crystal; space group; system; functional; volume [Å³ per atom]; observed
Zn10SSe8Te; #8; -2% (001) biaxial strain; PET-MAD-S 1.6 (machine-learned potential); 22.3; -
stishovite (SiO2); #136; -; r²SCAN; 7.8; volume = 7.77 Å³/atom (300 K, diffraction)
MgO; #186; -; rigid-ion Morse (force field); 12.1; MgO (Fm-3m): volume = 9.34 Å³/atom (diffraction)
Zr4CN; P2/c; -; LDA; 16.2; -